Computed values

Ga2NiCo (space group P4/mmm), P4/mmm ordered phase, 11% dissimilar pairs | r²SCAN | lattice constant a: 2.876 Å | c-axis length: 17.11 Å | mass per unit volume: 9.051 g/cm³ | average nearest-neighbor distance: 2.478 Å
Pb7S3Se3Te (space group R3m), biaxially strained by +1% in the (0001) plane | r²SCAN | lattice constant a: 4.386 Å | c-axis length: 73.64 Å | mass per unit volume: 7.760 g/cm³ | average nearest-neighbor distance: 3.059 Å | shortest center-to-vertex distance in the Te coordination polyhedron: 3.228 Å | longest Te–neighbour distance in the first coordination sphere: 3.228 Å
SnGeSi7C3 (space group Cm), biaxially strained by -3% in the (001) plane | r²SCAN | lattice constant a: 13.08 Å | b-axis length: 3.337 Å | c-axis length: 8.551 Å | mass per unit volume: 3.884 g/cm³ | average nearest-neighbor distance: 2.023 Å | shortest center-to-vertex distance in the C coordination polyhedron: 1.849 Å
C2H3AgClN (space group P21/m), under 0.5 GPa pressure | r2SCAN+D3(BJ) | lattice constant a: 3.715 Å | b-axis length: 6.123 Å | c-axis length: 9.054 Å | mass per unit volume: 2.993 g/cm³ | average nearest-neighbor distance: 1.386 Å | average distance from the Ag site to its first coordination shell: 2.029 Å
ordered Ti0.75Hf0.25C (space group Cmmm), biaxially strained by -1% in the (001) plane | r²SCAN | lattice constant a: 6.181 Å | b-axis length: 8.742 Å | c-axis length: 3.144 Å | mass per unit volume: 7.235 g/cm³ | average nearest-neighbor distance: 2.171 Å | shortest center-to-vertex distance in the C coordination polyhedron: 2.146 Å
Fe (space group Fm-3m), magnetic configuration: parallel | GGA-PBEsol | lattice constant a: 3.402 Å | mass per unit volume: 9.417 g/cm³ | average nearest-neighbor distance: 2.406 Å [expt.: Fe (Fm-3m): a = 3.577 Å (nanostructure); Fe (alpha, Im-3m): density = 7.874 g/cm³]
BiPbAu (space group P3m1), biaxially strained by -1% in the (0001) plane | r²SCAN | lattice constant a: 4.436 Å | c-axis length: 5.149 Å | mass per unit volume: 11.60 g/cm³ | average nearest-neighbor distance: 2.856 Å | shortest center-to-vertex distance in the Au coordination polyhedron: 2.826 Å | longest Au–neighbour distance in the first coordination sphere: 2.915 Å
VAu2BaSe4 (space group I222), FM ordering | GGA-PBEsol | lattice constant a: 6.392 Å | b-axis length: 7.826 Å | c-axis length: 8.281 Å | mass per unit volume: 7.200 g/cm³ | average nearest-neighbor distance: 2.499 Å
PtHfMo2Se8 (space group P2/m), under 2 GPa pressure | r2SCAN+rVV10 | lattice constant a: 6.243 Å | b-axis length: 3.518 Å | c-axis length: 11.60 Å | mass per unit volume: 7.804 g/cm³ | average nearest-neighbor distance: 2.549 Å | average distance from the Hf site to its 6 nearest neighbors: 2.633 Å
CaTiGe2O7 (space group C2), -1% biaxial strain in the (001) plane | HSE | lattice constant a: 6.796 Å | b-axis length: 8.379 Å | c-axis length: 4.818 Å | mass per unit volume: 4.248 g/cm³ | average nearest-neighbor distance: 1.799 Å | shortest center-to-vertex distance in the O coordination polyhedron: 1.719 Å
ordered Hg0.5Cd0.5S0.5Te0.5 (space group R3m) | r²SCAN | lattice constant a: 4.423 Å | c-axis length: 21.63 Å | mass per unit volume: 6.426 g/cm³ | average nearest-neighbor distance: 2.626 Å | shortest center-to-vertex distance in the Hg coordination polyhedron: 2.660 Å | longest Hg–neighbour distance in the first coordination sphere: 2.822 Å
In2Si2O7 (space group C2/m), under 10 GPa pressure | r²SCAN | lattice constant a: 6.566 Å | b-axis length: 8.419 Å | c-axis length: 4.635 Å | mass per unit volume: 5.271 g/cm³ | average nearest-neighbor distance: 1.697 Å | average distance from the In site to its 6 nearest neighbors: 2.139 Å [expt.: In2Si2O7 (C2/m): a = 6.626, b = 8.604, c = 4.707 Å (single crystal, 300 K, single-crystal X-ray diffraction, on the paper's own axes); In2Si2O7 (C2/m) at ambient pressure: density = 5112 kg/m³]